According to r2SCAN, trigonal cesium antimony bromide (under uniaxial strain of +2% in the [11̄00] direction) has an elastic strain energy of 0.695 meV/atom and a uniaxial tensile stress (negative in compression) of 0.277 GPa.
According to PBE, trigonal Rb₂SnF₆ (rubidium hexafluorostannate) in P3̄m1 (remark: without LO-TO splitting) has a highest Γ-point phonon frequency of 523 cm-1.
According to LDA, MoAs in P63/mmc has a calculated E_g of 0.0 eV.
At the rSCAN level, Ba8Bi2AsP in Amm2 shows a DOS within ~0.4 eV of E_F of 0.535 states/eV per atom.
According to PET-OMat-S (machine-learned potential), Al4B4N7P in Pm (remark: doubtful: it includes the strain energy of another functional's geometry) has a formation enthalpy of -0.8 eV/atom.
According to PBE, rhombohedral scandium aluminum oxide Sc₃AlO₆ in R3 has a crystallographic density D_x of 3.867 g cm⁻³, a mean nearest-neighbour (NN) spacing of 1.990 Å, a unit cell dimension a of 5.238 Å, a lattice constant c of 13.98 Å and an average Sc-site bond length (6 nearest neighbors) of 2.141 Å.
At the PET-OMat-S (machine-learned potential) level, 4H diamond (carbon) shows a volume of 6 Å^3/atom. In experiments on C (Fd-3m), the volume is 5.67 Å³/atom (293 K, diffraction).
At the PBEsol level, CuAu-ordered AsGa₂Sb shows a volume of 26 Å^3/atom.
According to PBEsol, hexagonal tantalum hafnium silicide Ta₂Hf₃Si in P6₃/mmc has a crystallographic density D_x of 13.13 g cm⁻³, a mean nearest-neighbour (NN) spacing of 2.577 Å, a unit cell dimension a of 5.958 Å, a lattice constant c of 7.615 Å and an average Hf-site bond length (6 nearest neighbors) of 2.842 Å.
According to PBE, BrCl₂CsPb perovskite in P4/mmm has a CBM effective mass of 0.23 m₀.
At the WC level, a 2D slab of HfSe₂ (hafnium diselenide) shows a CBM effective mass of 0.30 m₀.
According to r2SCAN, IrCo3Si4 in R3 (+2% uniaxial strain along [0001]) has a frequency of the lowest Γ-point optical mode (negative values denote imaginary frequencies) of 138.5 cm-1.
According to optB88-vdW, RbKAu2 in Fm-3m (at 2 GPa) has a calculated E_g of 0.0 eV.
At the EAM (force field) level, sigma-phase AlTa₂ (at p = 2.5 GPa) shows a volume of 18 Å^3/atom.
According to GW (G0W0@PBE), hexagonal AsCl₂CsSr₂ in P6̄m2 (+1.5% shear deformation between [0001] and [11̄00]) has a calculated E_g (direct) of 1.079 eV.
According to PBE+D3(BJ), TiPt2Se6 in P-3m1 has a volume of 20 Å^3/atom.
According to rev-vdW-DF2, trigonal MoSeTe₃W in P3m1 (-0.75% (0001) biaxial strain) has a unit cell dimension a of 3.451 Å, a lattice constant c of 13.86 Å, a crystallographic density D_x of 8.614 g cm⁻³, a mean nearest-neighbour (NN) spacing of 2.670 Å, a smallest first-neighbour distance of tellurium of 2.723 Å and a d_max from Te to its first coordination shell of 2.727 Å.
At the PBEsol level, a sheet of PbTe (on the lattice of SnTe) shows a valence band maximum below the vacuum level of 4.3 eV.
According to PBE, orthorhombic BaN₈Si₆ in Imm2 (-1% (100) biaxial strain) has a CBM effective mass of 1.12 m₀.
At the PBE level, matlockite-type BrFSr in P4/nmm (under uniaxial strain of -3% in the [110] direction) (remark: without LO-TO splitting) shows a highest Γ-point phonon frequency of 286 cm-1.
According to PBEsol, tetragonal AsFe₄P in P4mm has a DOS within ~0.4 eV of E_F of 0.998 states/eV per atom and a max. atomic spin moment m_s of 1.917 μB.
At the PET-OMat-S (machine-learned potential) level, hexagonal AlC₄SiZr₆ in P6̄m2 shows a bulk modulus K of 150 GPa.
According to PBE, YAl3N4 in Cmmm (-1.5% biaxial strain in the (001) plane) has an elastic strain energy of 7.495 meV/atom and a mean in-plane stress (negative in compression) of -7.912 GPa.
According to revPBE, cubic barium titanate (remark: doubtful: it includes the strain energy of another functional's geometry) has a structural energy difference relative to the P4mm form of 9.30 meV/atom.